Computed values

- hexagonal Mg₂LaZnP₃ [P6₃/mmc]: BEEF-vdW electron effective mass m* 0.51 m_e
- monoclinic vanadium tetraphosphide [C2/c], -2.4% (100) biaxial strain: PBEsol electronic density of states near the Fermi level (within about 0.2 eV) 0.424 states/eV per atom, energy difference ΔE with respect to the unstrained lattice 13.84 meV atom⁻¹, average in-plane stress (tensile positive) -6.313 GPa
- tetragonal Sr₂GeSiN₄ [I4̄], fixed Ca₂GeSiN₄ cell: HSE06 computed electronic band gap 5.06 eV
- rhombohedral TlSnBr₃ [R3̄], fixed TlSnCl₃ cell: r2SCAN0 computed lowest direct bandgap 4.163 eV
- ZrAu3 [I4/mmm]: PBEsol electronic density of states near the Fermi level (within about 0.2 eV) 0.555 states/eV per atom, avg. Fermi velocity v_F 5.265 10⁵ m/s, modulus of rigidity (Hill average) 42.66 GPa, VRH Young's modulus 118.1 GPa, elastic stiffness c11 217.2 GPa, elastic stiffness c12 126.0 GPa
- zinc-blende ZnO: PET-OMAD-S (machine-learned potential) bulk modulus B_0 143 GPa; vs experimental value: ZnO (wurtzite, P63mc): bulk modulus = 142.6 GPa
- tetragonal Mg₄PtCu [I422]: PBEsol formation enthalpy -0.39 eV/atom
- rhombohedral BaPdLiGa [R3m], fixed BaPdCuGa cell: r2SCAN (remark: without LO-TO splitting) highest Γ-point phonon frequency 400 cm⁻¹
- monoclinic TaNbAsSb [Pc]: optB88-vdW formation enthalpy -0.16 eV/atom
- rhombohedral As₂Sb₂S₃Se₃ [R3m]: r2SCAN+D3(BJ) formation enthalpy -0.17 eV/atom
- orthorhombic NbZr₂TiN₄ [Pmm2]: SevenNet-l3i5 (machine-learned potential) (remark: without LO-TO splitting) highest Γ-point phonon frequency 746 cm⁻¹
- cubic KSrRhH₆ [F4̄3m]: r2SCAN cell volume per atom 12.8 Å³ per atom
- tetragonal ordered In₀.₅Ga₀.₅N [I4̄2d], -0.5% (001) biaxial strain: r2SCAN0 computed electronic band gap 2.43 eV; vs experimental value: In0.5Ga0.5N (alloy, wurtzite, P63mc): band gap = 1.75 eV (film, 295 K, optical absorption)
- rhombohedral CaFe₂HfO₆ [R3]: MS-B86bl (remark: not the ground state) magnetic moment per atom 1.00 μ_B/atom
- Rh4Ni [Immm]: MACE-MPA-0 (machine-learned potential) (remark: without LO-TO splitting) highest Γ-point phonon frequency 198 cm⁻¹
- tetragonal CuAuCdSnTe₄ [I4̄]: revPBE0 cell volume per atom 32.3 Å³ per atom